Calculated properties

orthorhombic Ga3PAs2 [Imm2]; DFT (PBE) (remark: without LO-TO splitting); highest Γ-point phonon frequency: 340 1/cm
InB6N7 [Fmm2]; PET-OMat-S+D3(BJ) (machine-learned potential) (remark: without LO-TO splitting); highest Γ-point phonon frequency: 1489 1/cm
orthorhombic stannous oxide (SnO) [Pmn21], biaxially strained by -2% in the (010) plane; DFT-LDA (remark: without LO-TO splitting); highest Γ-point phonon frequency: 472 1/cm
tetragonal gadolinium oxybromide (GdOBr) [P4/nmm], biaxially strained by -3% in the (001) plane; PBE+D3(BJ) (remark: without LO-TO splitting); highest Γ-point phonon frequency: 539 1/cm
tetragonal Pb2HfSnO6 [P4/m]; SevenNet-0 (machine-learned potential) (remark: without LO-TO splitting); highest Γ-point phonon frequency: 719 1/cm
BiSbI6, 2D sheet; r2SCAN meta-GGA (remark: without LO-TO splitting); highest Γ-point phonon frequency: 164 1/cm
InP [Pa-3]; GFN1-xTB (tight binding) (remark: without LO-TO splitting); highest Γ-point phonon frequency: 338 1/cm [observed: InP (zinc blende (B3), F-43m): highest zone-centre phonon 306.9 cm⁻¹ (confocal micro-Raman)]
tetragonal Hf2AgCd [P4mm], (001) plane strained biaxially by +3%, remaining dimensions unchanged; PET-OMAD-S (machine-learned potential) (remark: without LO-TO splitting); highest Γ-point phonon frequency: 143 1/cm
orthorhombic GeSc2SeTe3 [Imm2]; DFT (PBE) (remark: without LO-TO splitting); highest Γ-point phonon frequency: 224 1/cm
indium(III) chloride (InCl3), 2D sheet; DFT (PBEsol) (remark: without LO-TO splitting); highest Γ-point phonon frequency: 294 1/cm
tetragonal Ba2ScTaO6 [P4/mmm]; SevenNet-l3i5 (machine-learned potential) (remark: without LO-TO splitting); highest Γ-point phonon frequency: 716 1/cm
VN [P-6m2], on the lattice of TaN; PET-OMAD-S (machine-learned potential) (remark: without LO-TO splitting); highest Γ-point phonon frequency: 415 1/cm
trigonal GaAlSb2 [P3m1], biaxially strained by +1% in the (11-20) plane; DFT (PBEsol) (remark: without LO-TO splitting); highest Γ-point phonon frequency: 310 1/cm
orthorhombic Sr2PdO3 [Immm], (001) plane strained biaxially by +3.6%, remaining dimensions unchanged; r2SCAN meta-GGA (remark: without LO-TO splitting); highest Γ-point phonon frequency: 537 1/cm
FeSi-type ruthenium monosilicide; PET-MAD-S 1.6 (machine-learned potential) (remark: without LO-TO splitting); highest Γ-point phonon frequency: 405 1/cm
CuZnO2 [P-4m2]; optB88-vdW (remark: doubtful; without LO-TO splitting); highest Γ-point phonon frequency: 514 1/cm